First-principles data

With r2SCAN, of the electrons alone, at long wavelengths, we obtain for lead titanate (space group #167) a birefringence δ of 0.008 and a real part of the refractive index of 2.760. When PbTiO3 (P4mm) is measured, the refractive index is 2.668 (ceramic, at 633 nm, 300 K, ellipsometry).
Calculations on La₂BeO₄ (space group #62) with DFT-r2SCAN (remark: without LO-TO splitting) yield a top zone-centre optical mode of 1033 cm^-1.
With a calculation of effective masses (r2SCAN on HSE06's structure, without spin-orbit coupling), we obtain for AgGaSeS (space group I212121) an average effective mass of holes of 0.93 m0, an electron density-of-states effective mass of 0.14 m0, a lightest principal electron mass of 0.14 m0, a heaviest principal electron mass of 0.16 m0, a CB to CB+1 separation ΔE at the CBM k-point of 1.83 eV and a hole density-of-states effective mass of 1.17 m0.
With DFT-HSE06, we obtain for BeGe₂F₆ (space group #5) a calculated smallest valence-to-conduction band separation at the same k-point of 5.92 eV.
Calculations on SrHgAs₂O₇ (space group #2) with DFT-HSE06 yield a calculated VBM–CBM gap of 3.2 eV.
Calculations on HgSnP₂Se₆ (space group #2) with DD-r2SCANH with spin-orbit coupling yield a calculated VBM–CBM gap of 2.3 eV.
Calculations on Hg3Br2 (space group C2/m) with r2SCAN+rVV10 yield a calculated density of 8.88 g/cc, an E_hull (compound itself excluded from the hull) of 15 meV/atom and a cohesive energy of 1.42 eV atom⁻¹.
With r2SCAN+D4, we obtain for copper(I) bromide-IV a minimum energy spacing between the highest and second-highest valence bands near the band edge of 0.00 eV, an effective hole mass mh* along the direction of smallest mass of 1.40 m0, a highest hole effective mass in any crystal direction of 2.30 m0, a splitting between the top two valence bands at the VBM of 0.00 eV and an average in-plane hole effective mass of 1.40 m0. Experimentally, CuBr (F-43m) has a hole mass of 1.4 m_e.
Calculations on rhombohedral CsGeCl3 (space group R3m) with r2SCAN+rVV10 yield a minimum optical phonon frequency at q = 0 of 48 cm^-1, a wavenumber of the highest vibrational mode at the Brillouin zone center with TO–LO splitting of 293 cm^-1 and a mean polar phonon frequency of 71 cm^-1.
Calculations on RbSnBrF2 (space group P21/m) with r2SCAN+rVV10 yield a calculated density of 4.11 g/cc, an E_hull (compound itself excluded from the hull) of 40 meV/atom and a cohesive energy of 3.74 eV atom⁻¹.
Calculations on LiLu2Al3C4 (space group Pm) with r2SCAN+rVV10 yield a total magnetic moment per atom of 0.0 Bohr magnetons per atom.
With r2SCAN with independent particles and HSE06's gap, at long wavelengths, we obtain for KAsP₂O₈ (space group #147) an IPA birefringence Δn(0) in the static limit of 0.047 and an independent-particle refractive index in the long-wavelength limit of 1.64.
With DFT-r2SCAN, we obtain for LiAuAs₂I₈ (space group #1) an average volume per atom of 39 Å³ per atom.
Calculations on Th₂(CN₂)N₂ (space group #194) with DFT-r2SCAN yield an average volume per atom of 16 Å³ per atom.
Calculations on CsBa2Ta3O10 (space group P4/mmm) with r2SCAN, averaged at 300 K yield an average effective mass of holes of 1.98 m0.
With DFT-r2SCAN, we obtain for CaMg4GeSi2 (space group P4/mmm) a ΔHf of -0.3 eV atom⁻¹.
Calculations on Na2Au2Sn (space group R-3m) with DFT-r2SCAN yield a calculated VBM–CBM gap of 0.0 eV.
Calculations on LiGa₃ (space group #221) with anisotropic Eliashberg theory in PBEsol yield an anisotropic Eliashberg Tc of 3.4 K.
With DFT-HSE06, we obtain for CsKAu₂ (space group #225) a calculated VBM–CBM gap of 0.5 eV.
With DFT-r2SCAN, we obtain for La2GeI2 (space group R-3m) a splitting between the top two valence bands at the VBM of 0.00 eV, a minimum interband spacing to the next-higher band over near-edge electron states of 1.56 eV, a minimum energy spacing between the highest and second-highest valence bands near the band edge of 0.00 eV and an average in-plane hole effective mass (r2SCAN) of 0.83 m0.
Calculations on RbTi2F9 (space group C2/c) with DFT-r2SCAN (remark: without LO-TO splitting) yield a top zone-centre optical mode of 741 cm^-1.
With DFT-r2SCAN, we obtain for Y₂RuIn (space group #123) a solar absorptance of a flat surface of 45 %, a plasmonic FOM (−Re ε/Im ε) at 633 nm of 0.00, a reflectance at 633 nm of 51 %, a visible light transmittance of a film 10 nm thick of 26 %, a difference in reflectivity between polarization directions at a wavelength of 633 nm of 6 points and a plasma frequency anisotropy ωp,mid/ωp,max along the principal axes of 0.78.
Calculations on PbMg(CO₃)₂ (space group #148) with DFT-r2SCAN yield a calculated density of 5.02 g/cc, an E_hull (compound itself excluded from the hull) of -2 meV/atom and a cohesive energy of 5.53 eV atom⁻¹.
Calculations on magnesium acetylide (space group #136) with DFT-r2SCAN yield a ΔHf of 0.3 eV atom⁻¹. In the lab, it shows a formation enthalpy of 20 kcal/mol (298 K).
Calculations on Ca₂ZrTiO₆ (space group #146) with DFT-r2SCAN (remark: with a line 88% as strong at 315 cm⁻¹) yield a phonon frequency ω of the strongest Raman-active mode with 120 < ω < 400 cm⁻¹ of 239 cm^-1.
With r2SCAN+rVV10, we obtain for GaTh₂N₂ (space group #129) a photon-energy span of the hyperbolic band of 0.35 eV, a chroma C* of 15, a CIE L* of 70, a color coordinate a* of 11, a b* of 11 and a smallest principal value of ħω_p of 1.78 eV.
Calculations on cubic perovskite CsHgCl₃ with r2SCAN+rVV10 yield a ΔHf of -1.5 eV atom⁻¹.
With r2SCAN+rVV10, we obtain for KNaTeS₂ (space group #36) an average volume per atom of 26 Å³ per atom.
With DFT-r2SCAN, we obtain for ZrTi₂ (space group #191) a ΔHf of 0.0 eV atom⁻¹.
With DFT-r2SCAN, we obtain for Li₂Zn₃Ga (space group #194) a total magnetic moment per atom of 0.0 Bohr magnetons per atom.
With DFT-r2SCAN, we obtain for barium antimonate (space group #162) an electron density-of-states effective mass of 0.45 m0, a lightest principal electron mass of 0.40 m0, a heaviest principal electron mass of 0.61 m0, a CB to CB+1 separation ΔE at the CBM k-point of 2.82 eV, a hole density-of-states effective mass of 15.56 m0 and an effective hole mass mh* along the direction of smallest mass of 3.22 m0.
Calculations on Nb₂Be₃B (space group #187) with DFT-r2SCAN yield an electrical resistivity due to phonon scattering at room temperature in the direction of highest conductivity, calculated with r²SCAN of 12.25 micro-ohm cm, a r2SCAN electrical resistivity anisotropy ratio (max/min) of 1.27, a phonon contribution to the resistivity at 77 K (Ziman formula, r2SCAN meta-GGA) of 1.18 micro-ohm cm, a relative temperature coefficient of the electron-phonon resistivity, d(ln ρ)/dT, at room temperature of 0.45 % per K, an electron transport lifetime τtr at room temperature (Drude model, r2SCAN) of 13.9 fs and a plasma energy ħω_p (r2SCAN) of 4.96 eV.